formula & symmetry & case & method & remark & result & expt. \\
\hline
Cs$_{2}$SCl$_{4}$Br$_{2}$ & I4/mmm, #139 & - & r²SCAN & - & average electron effective mass 0.60 mₑ & - \\
Rb$_{2}$LiAuH$_{6}$ & I4/mmm, #139 & uniaxial strain ∥ [100]: +1% & PBEsol+D3 & doubtful & average electron effective mass 0.89 mₑ & - \\
Ca$_{4}$SbBr$_{5}$ & C2/m, #12 & - & DD-RSH-CAM+SOC & - & theoretical smallest direct gap 3.130 eV & - \\
TaAu$_{3}$ & Pmmn, #59 & - & r²SCAN & - & mass per unit volume 18.58 g cm⁻³; mean nearest-neighbor separation 2.787 angstrom; lattice parameter a 4.716 angstrom; b 6.092 angstrom; cell parameter along the c axis 4.802 angstrom; average nearest-neighbor distance at the 12-coordinate Au site 2.906 angstrom & - \\
YCo$_{2}$Si$_{2}$ & I4/mmm, #139 & 5 GPa & r²SCAN & - & mean atomic volume 14 Å3/atom & - \\
Ti$_{2}$Zr$_{2}$O & P4/mmm, #123 & +0.8% biaxial strain parallel to (110) & GGA-PBEsol & - & reflectance (589 nm) 61.54 %; refractive index n (λ = 589 nm) 3.134; k (589 nm) 3.937; refractive index n (λ = 193 nm) 1.062; k (193 nm) 1.869 & - \\
Zr$_{2}$TiPtS$_{8}$ & P2/m, #10 & uniaxial strain ∥ [010]: +2.4% & r²SCANh & - & theoretical band gap 1.2 eV & - \\
C$_{2}$CdN$_{2}$Se$_{2}$ & P2$_{1}$/c, #14 & - & HSE06+D3(BJ) & - & mean atomic volume 20 Å3/atom & - \\
YNbIr$_{2}$Sb$_{2}$ & Pmn2$_{1}$, #31 & - & GGA-PBEsol & - & hole effective mass m$_{h}$* harmonically averaged over directions 0.793 mₑ & - \\
CaSnSb$_{2}$O$_{8}$ & C2/m, #12 & - & r²SCAN & - & hole effective mass m$_{h}$* harmonically averaged over directions 1.672 mₑ; VRH shear modulus G 84.88 GPa; modulus of elasticity (Hill average) 219.3 GPa; ν$_{VRH}$ 0.292; longitudinal acoustic velocity (polycrystalline average) 7.010 km s⁻¹ & - \\
Ga4Al4Te3SeS4 & P3m1 & -3% uniaxial strain along [11-20] & PBEsol0 & - & theoretical smallest direct gap 1.963 eV & - \\
Cr$_{2}$AlInSe$_{6}$ & Cm, #8 & AFM stacking of FM (001) layers & HSE06 & - & theoretical band gap 1.5 eV & - \\
Pd$_{2}$Pt$_{6}$Zr & Imm2, #44 & - & PET-MAD-S 1.6 (machine-learned potential) & - & lowest zone-center optical phonon frequency (negative if imaginary) 87.07 cm-1 & - \\
Sn$_{2}$HfO$_{4}$ & P4$_{2}$/mbc, #135 & - & GGA-PBEsol & - & static dielectric constant κ 17 & - \\
AuMn$_3$N & #115 & +3% (110) biaxial strain & MACE-MPA-0 (machine-learned potential) & - & strain-induced change in total energy 16.96 meV/atom; average in-plane stress (tensile positive) 6.915 GPa & - \\
LaY2O4 & Cmcm & -0.75% biaxial strain in the (001) plane & HISS & doubtful: the average over energy may be far from the value at the Fermi level itself, and can even change the other way & density of states within about 0.4 eV of the Fermi energy 0.119 states/eV per atom & - \\
MnCo4Fe4 & I4/mmm & - & HSE06 & - & theoretical band gap 0.0 eV & - \\
SnSeO$_{5}$ & C2/c, #15 & - & r²SCAN & - & mean atomic volume 14 Å3/atom & - \\
C$_{2}$H$_{6}$Zn & P2$_{1}$/c, #14 & 2 GPa & r²SCAN+D3(BJ) & - & lattice parameter a 6.491 angstrom; b 6.749 angstrom; cell parameter along the c axis 7.504 angstrom; mass per unit volume 2.189 g cm⁻³; mean nearest-neighbor separation 1.183 angstrom; smallest first-neighbour distance of zinc 1.924 angstrom & - \\
VSe & P6$_{3}$/mmc, #194 & +1.2% biaxial strain parallel to (10-10) & HSE06 & not the ground state & maximum local spin moment 2.737 Bohr magnetons & - \\
YbPdAs & P-62m, #189 & 6 GPa & r²SCAN & doubtful: two programs disagree under PBEsol & lattice parameter a 6.701 angstrom; cell parameter along the c axis 4.129 angstrom; mean nearest-neighbor separation 2.680 angstrom; smallest first-neighbour distance of palladium 2.597 angstrom & YbPdAs (hexagonal ZrNiAl-type, P-62m) at ambient pressure: a = 6.963, c = 3.917 Å (4 K, powder neutron diffraction) \\
MnFeGe & P6$_{3}$/mmc, #194 & 9 GPa & OFR2 & - & magnetization M 0.9 μ_B/atom & - \\
Mn4CoAl5 & P4/mmm & +1% biaxial strain in the (001) plane & PET-OMat-S (machine-learned potential) & - & strain-induced change in total energy 1.831 meV/atom; average in-plane stress (tensile positive) 2.285 GPa & - \\
Fr$_{9}$Bi$_{2}$Sb & Immm, #71 & -2.25% biaxial strain parallel to (010) & HSE06 & - & theoretical band gap 0.2 eV & - \\
MgAg2ZrSe4 & I-4 & +3.6% biaxial strain in the (001) plane, other dimensions held & rMS-RPBEl & doubtful & average electron effective mass 0.70 mₑ & - \\
IrRhSi$_{2}$ & P2$_{1}$/m, #11 & +1% biaxial strain parallel to (010) & r²SCAN & doubtful: the average over energy may be far from the value at the Fermi level itself, and can even change the other way & density of states within about 0.2 eV of the Fermi energy 0.299 states/eV per atom & - \\
PdAu$_{6}$Ga & I4/mmm, #139 & - & HSE06 & without LO-TO splitting & top zone-centre optical mode 165 cm-1 & - \\
KO & Cmce, #64 & uniaxial strain ∥ [100]: +0.75% & HSE06+BSE & - & binding energy of the lowest Q = 0 exciton 2.569 eV; lowest dipole-allowed exciton energy 3.147 eV & - \\
Sr$_{2}$Au$_{2}$Bi & Cmmm, #65 & - & GGA-PBEsol & - & theoretical band gap 0.0 eV & - \\
Sn$_{2}$Te$_{2}$Se & Cmc2$_{1}$, #36 & - & SevenNet-l3i5 (machine-learned potential) & - & ΔH$_{f}$ -0.3 eV atom⁻¹ & - \\
Ag$_{3}$Ni & P4/mmm, #123 & - & AM05 & doubtful: it includes the strain energy of another functional's geometry & ΔH$_{f}$ 0.1 eV atom⁻¹ & - \\
Ta$_{4}$TiNbFe$_{2}$ & P4/mmm, #123 & - & r²SCAN+SOC & - & density of states within about 0.2 eV of the Fermi energy 0.702 states/eV per atom; maximum local spin moment 1.485 Bohr magnetons; max. abs. orbital moment on a single atom 0.033 Bohr magnetons & - \\